DFT results

Calculations on Y5Ti3N8 [R-3m] (-0.8% uniaxial strain along [1-100]) with N12 yield an atomic volume of 12.0 A^3/atom. With r2SCAN+rVV10, we obtain for Cs4Ag2PBi [Amm2] an atomic volume of 38.6 A^3/atom. Calculations on Sc2SnTe [I-42d] with r2SCAN yield an atomic volume of 35.8 A^3/atom. With PBEsol, we obtain for VCo3B2 [P6/mmm] an atomic volume of 9.2 A^3/atom. With r2SCAN, we obtain for ordered Mg0.25Hg0.75S0.625Se0.375 [P3m1] (biaxially strained by +1.2% in the (11-20) plane) an atomic volume of 26.8 A^3/atom. With r2SCAN+D3(BJ), we obtain for Ge2C3 [Imma] an atomic volume of 12.3 A^3/atom. Calculations on Au2CoSn [F-43m] with rev-vdW-DF2 yield an atomic volume of 17.0 A^3/atom. Calculations on Co2Sb3 [R-3c] with PBEsol yield an atomic volume of 18.7 A^3/atom. With r2SCAN, we obtain for Zr2NbGe2 [P4/mbm] an atomic volume of 18.5 A^3/atom. With rVV10, we obtain for Co5B2 [Cmmm] (remark: doubtful: it relaxed to a cell whose proportions differ from the given one's by over 8%) an atomic volume of 9.3 A^3/atom. Calculations on SrZnF4 [Cmcm] with HSE06 yield an atomic volume of 14.6 A^3/atom. In experiments on SrZnF4 (I41/a), the volume is 14.42 Å³/atom (diffraction). With r2SCAN, we obtain for ordered In0.75Al0.25P0.75As0.25 [P3m1] an atomic volume of 25.0 A^3/atom. With LAK, we obtain for Ti2PtNiSi2 [R3m] (-1.2% uniaxial strain along [11-20]) an atomic volume of 15.8 A^3/atom. With PBEsol, we obtain for KCo2S2 [I4/mmm] (remark: doubtful: it relaxed to a cell whose proportions differ from the given one's by over 8%) an atomic volume of 16.7 A^3/atom. With PBEsol, we obtain for anticotunnite dimagnesium silicide (pressurized to 12 GPa) an atomic volume of 16.7 A^3/atom. Experimentally, Mg2Si (Fm-3m) at ambient pressure has a volume of 21.22 Å³/atom (diffraction). With EAM (force field), we obtain for Zr2Al3 [Fdd2] (biaxially strained by -2% in the (001) plane) an atomic volume of 19.7 A^3/atom.